DFT (LDA) run on Zn2Cd4SeS5 [P3m1] finished: direction-averaged hole mass m_h (harmonic mean) = 0.347 m_0
HSE06@PBE run on In2SeS, 2D sheet, under an in-plane biaxial strain of +1.5% (remark: doubtful) finished: CBM depth below vacuum = 4.31 eV
DFT-PBE run on tin germanide (SnGe) [Pmma], sheared by +0.75% between the [100] and [010] axes finished: energy difference ΔE with respect to the unstrained lattice = 0.105 meV per atom, σ_shear = 0.149 GPa
DFT-PBE run on Hg4S3Te [I-42m], +1.2% biaxial strain in the (001) plane finished: energy difference ΔE with respect to the unstrained lattice = 0.963 meV per atom, average in-plane stress (tensile positive) = 0.415 GPa
DFT-PBEsol run on sodium potassium niobium oxide (NaKNb2O6) [R3] finished: volume = 12.6 Å³ per atom
DFT-PBE run on Sc2Se2Te, 2D sheet, under an in-plane biaxial strain of -1.5% finished: CBM effective mass = 0.49 m_0
MS2 run on NbWMoSi6 [Imm2] finished: calculated E_g = 0.00 eV
DFT-PBEsol run on titanium tin platinum sulfide (TiSnPt2S8) [C2/m] finished: calculated minimum vertical band gap = 0.636 eV
DFT-PBE run on lanthanum scandium nickel oxide (LaScNiO4) [I4mm], pressure: 4 GPa finished: calculated E_g = 0.00 eV
DFT-r2SCAN run on Pb3NSb [Pm-3m] (remark: without LO-TO splitting) finished: highest Γ-point phonon frequency = 74 cm-1
SevenNet-l3i5 (machine-learned potential) run on intermetallic RuCoAl2 [P4/mmm], under biaxial strain of -2.4% in the (001) plane, other dimensions fixed (remark: without LO-TO splitting) finished: highest Γ-point phonon frequency = 366 cm-1
PET-OMAD-S (machine-learned potential) run on intermetallic CsBi2 [Fd-3m] finished: aggregate compressional wave velocity V_P = 2.420 km/s, isotropic aggregate V_S = 1.295 km/s, Debye temperature derived from elastic moduli = 129.2 K [lab value: Debye temperature = 123 K (single crystal, calorimetric, low-temperature specific heat)]
MACE-MPA-0 (machine-learned potential) run on hafnium niobium oxide (HfNbO4) [P-4m2] (remark: without LO-TO splitting) finished: highest Γ-point phonon frequency = 603 cm-1
DFT-r2SCAN run on GdScTe2 [R-3m], +1.6% uniaxial strain along [1-100] (remark: doubtful) finished: density of states N(E) averaged over approximately E_F ± 0.2 eV = 0.663 states/eV per atom, spin polarization near the Fermi level = -14.90 %
HSE06@PBE run on Cs2Ge2Cl3Br3 [P-4m2] finished: calculated minimum vertical band gap = 0.975 eV
r2SCAN+rVV10 run on tin titanium telluride (SnTiTe4) [P-3m1], pressure: 1.5 GPa finished: volume = 28.9 Å³ per atom
DFT-r2SCAN run on barium strontium titanium oxide (BaSrTi2O6) [P4/mmm], (001) biaxial strain, ε = +1.5% (remark: doubtful) finished: direction-averaged hole mass m_h (harmonic mean) = 1.139 m_0
DFT-r2SCAN run on ferroelectric NbLiO3 (remark: doubtful) finished: CBM effective mass = 1.13 m_0
DFT-PBEsol run on titanium oxide (TiO2) [P42/nmc] (remark: doubtful: the cell is unstable against strain in DFT) finished: single-crystal elastic constant C11 = 299.2 GPa, single-crystal elastic constant C12 = 330.9 GPa, single-crystal elastic constant C13 = 67.40 GPa, single-crystal elastic constant C33 = 193.6 GPa, single-crystal elastic constant C44 = -151.9 GPa
PBE+D3 run on As2OTe2 [P4/nmm], pressure: 2 GPa (remark: doubtful) finished: density of states N(E) averaged over approximately E_F ± 0.2 eV = 0.140 states/eV per atom
DFT-PBEsol run on TaSi3C2Ge2 [P3m1], pressure: 6 GPa finished: density of states N(E) averaged over approximately E_F ± 0.2 eV = 0.435 states/eV per atom
HSE06@PBE run on hafnium tin oxide (HfSnO4) [P-3m1], under biaxial strain of +2% in the (0001) plane, other dimensions fixed finished: calculated minimum vertical band gap = 3.414 eV
r2SCAN+rVV10 run on molybdenum aluminum nitride (MoAlN2) [P4/mmm], lattice parameters set to MoVN2 values (remark: doubtful) finished: density of states N(E) averaged over approximately E_F ± 0.2 eV = 0.495 states/eV per atom
DFT-r2SCAN run on chalcopyrite ZnGeAs2 [I-42d], +1.5% uniaxial strain along [001] finished: energy difference ΔE with respect to the unstrained lattice = 1.216 meV per atom, σ_uniaxial (tensile > 0) = 1.220 GPa
DFT-PBEsol run on intermetallic Ir2PtCuAl8 [C222], uniaxial strain ∥ [001]: +2.4% finished: volume = 15.7 Å³ per atom
DFT-PBEsol run on PbGe3Se4 [Cm], (010) biaxial strain, ε = -2% finished: volume = 22.9 Å³ per atom
DFT-PBEsol run on cadmium manganese selenide (Cd4MnSe5) [R3m], pressure: 1 GPa (remark: doubtful: the average over energy may be far from the value at the Fermi level itself, and can even change the other way) finished: density of states N(E) averaged over approximately E_F ± 0.2 eV = 0.010 states/eV per atom
rSCAN run on rhenium boride (ReB2) [Pmmn] (remark: doubtful: it includes the strain energy of another functional's geometry) finished: E_f = -0.38 eV/atom
optB88-vdW run on Re2Nb2Se7Te [Pm], (001) biaxial strain, ε = -3% finished: calculated E_g = 0.00 eV
r2SCAN+D3(BJ) run on In5PAs4 [I-4m2] finished: volume = 27.5 Å³ per atom
EAM (force field) run on intermetallic Fe9CoPtPd [Pm] finished: Hill-averaged shear modulus G_H = 79.48 GPa, Hill-averaged Young's modulus = 210.2 GPa, ν_H = 0.322, aggregate compressional wave velocity V_P = 5.465 km/s, isotropic aggregate V_S = 2.800 km/s, Debye temperature derived from elastic moduli = 410.4 K
r2SCAN+rVV10 run on ZnSnO2 [P4mm] (remark: doubtful) finished: direction-averaged hole mass m_h (harmonic mean) = 1.092 m_0